Simulation summary

* RbLi2Sb (Amm2): SevenNet-0 (machine-learned potential) (remark: without LO-TO splitting) top zone-centre optical mode 451 cm^-1
* Cd3PbSTe3 (P3m1): HSE06 hybrid DFT volume 35.2 Å³ per atom
* Cs$_{2}$YbCl$_{4}$ (I4/mmm, no. 139), +0.75% biaxial strain in the (001) plane: r2SCAN50 volume 36.7 Å³ per atom
* Mg$_{2}$ZrO$_{4}$ (Pbam, no. 55): r2SCAN+D3(BJ) mean clamped-ion dielectric constant 3.560, directionally averaged long-wavelength refractive index 1.887
* LiI (P-3m1, no. 164), -0.5% uniaxial strain along [1-100]: rVV10 elastic strain energy 0.025 meV/atom, stress along the uniaxial loading direction (positive for tension) -0.051 GPa
* AlB$_{2}$N$_{3}$ (P-4m2, no. 115), +0.5% biaxial strain in the (001) plane: HSE06+BSE refractive index n at 589 nm with electron-hole interaction 2.191
* CdSnZn$_{2}$Te$_{4}$ (C2/m, no. 12): r2SCAN+SOC DOS near E$_{F}$ (about ±0.2 eV) 0.148 states/eV per atom
* WMoNiAl (F-43m, no. 216): EAM (force field) (remark: without LO-TO splitting) top zone-centre optical mode 268 cm^-1
* CsOsF$_{6}$ (R-3, no. 148), -1.5% uniaxial strain along [1-100]: DFT-LDA calculated band gap E$_{g}$ 0.85 eV
* SrCaSn2TeS3 (Pm): HSE06 hybrid DFT calculated lowest direct band-gap energy E$_{dir}$ 1.542 eV
* LuRu (Pm-3m, no. 221): OFR2 volume 17.9 Å³ per atom; vs experiment: volume = 18.45 Å³/atom (diffraction)
* V$_{3}$Cr (Immm, no. 71): HSE06 hybrid DFT softest optical mode frequency at q = 0 (negative if unstable) 230.3 cm^-1
* Mg$_{4}$Cu$_{4}$Sn$_{3}$Sb (P-43m, no. 215): GGA-PBEsol bulk modulus K 73 GPa
* ordered MgTe$_{0.25}$S$_{0.75}$ (P-43m, no. 215): vdW-DF2 MgTe–MgS mixing energy (F-43m endmembers as reference) 49.67 meV/atom
* SiGe (P-3m1): PET-OMAD-S (machine-learned potential) Voigt–Reuss–Hill shear modulus 46.63 GPa, Young's modulus (Voigt–Reuss–Hill average) 116.2 GPa, total energy per atom referenced to the zinc-blende (B3) structure 6.01 meV/atom, polycrystalline Poisson's ratio ν (Hill average) 0.246, theoretical Vickers hardness (H$_{v}$, empirical model) 7.042 GPa, longitudinal sound speed in the polycrystalline material 5.928 km s⁻¹
* ordered AlSb$_{0.25}$As$_{0.75}$ (Pm-3m, no. 221): PET-OMat-S (machine-learned potential) bulk modulus K 73 GPa
* CrAgSe4 (P2/m): DFT-LDA (remark: doubtful: it includes the strain energy of another functional's geometry) formation energy -0.12 eV per atom
* Rb$_{2}$LiAlF$_{6}$ (P-3m1, no. 164), -2% biaxial strain in the (11-20) plane: HSE06 hybrid DFT softest optical mode frequency at q = 0 (negative if unstable) 44.29 cm^-1
* SrCuGe (P6$_{3}$/mmc, no. 194): optB88-vdW (remark: without LO-TO splitting) top zone-centre optical mode 207 cm^-1
* CaZnGe (P63/mmc): PET-OMAD-S (machine-learned potential) formation energy -0.56 eV per atom
* ordered Sr$_{0.5}$Ca$_{0.5}$LiSn (P-3m1, no. 164): HSE06 hybrid DFT formation energy -0.53 eV per atom
* Mo$_{2}$IrZn (P4/mmm, no. 123), on the lattice of Fe2IrZn: r2SCAN meta-GGA (remark: without LO-TO splitting) top zone-centre optical mode 307 cm^-1
* TaWSe3S (Pm), -0.75% biaxial strain in the (001) plane: r2SCAN+D3(BJ) maximum first-shell Ta–neighbour separation r$_{max}$ 2.567 angstrom, out-of-plane strain ε$_{⊥}$ for the (001) orientation 0.272 %
* ordered Mg$_{0.25}$Cd$_{0.75}$S$_{0.25}$Se$_{0.75}$ (R3m, no. 160), -1% biaxial strain in the (0001) plane: HSE06 hybrid DFT cell parameter a 4.223 angstrom, c lattice constant 42.13 angstrom, ρ 4.828 g cm⁻³, avg. NN distance r$_{NN}$ 2.580 angstrom, shortest center-to-vertex distance in the Mg coordination polyhedron 2.575 angstrom, maximum first-shell Mg–neighbour separation r$_{max}$ 2.577 angstrom
* Co6ZnGaGe4 (P6/mmm): DFT-LDA DOS near E$_{F}$ (about ±0.4 eV) 0.963 states/eV per atom, spin polarization near E$_{F}$ -9.79 %, maximum local spin moment 0.333 Bohr magnetons
* Ba$_{4}$Pb$_{2}$BiAsSb$_{2}$ (Pm, no. 6), on the lattice of Ba4Hg2BiAsSb2: r2SCAN meta-GGA calculated band gap E$_{g}$ 0.00 eV
* MgSO$_{4}$ (Pmn2$_{1}$, no. 31): r2SCAN meta-GGA bulk modulus K 86 GPa; vs experiment: MgSO4 (Cmcm): bulk modulus = 64.11 GPa (neutron powder diffraction to 6.4 GPa at room temperature)
* KNa2P (Pmmn): DFT-LDA conduction-band effective mass 0.10 m0
* CrSi$_{2}$ (Fddd, no. 70), +3% biaxial strain in the (001) plane: r2SCAN meta-GGA volume 12.0 Å³ per atom; vs experiment: unstrained CrSi2 (P6422): volume = 12.02 Å³/atom (diffraction)
* orthorhombic Ag$_{3}$Sn, -1.5% uniaxial strain along [010]: PET-MAD-S 1.6 (machine-learned potential) volume 18.8 Å³ per atom; vs experiment: unstrained Ag3Sn (Pmmn): volume = 18.49 Å³/atom (diffraction)
* InAl$_{2}$PAs$_{2}$ (I-4m2, no. 119), at 1 GPa: MS2 volume 23.3 Å³ per atom
* BaCaZnBi$_{2}$ (Cmc2$_{1}$, no. 36): PET-OMAD-S+D3(BJ) (machine-learned potential) softest optical mode frequency at q = 0 (negative if unstable) 40.41 cm^-1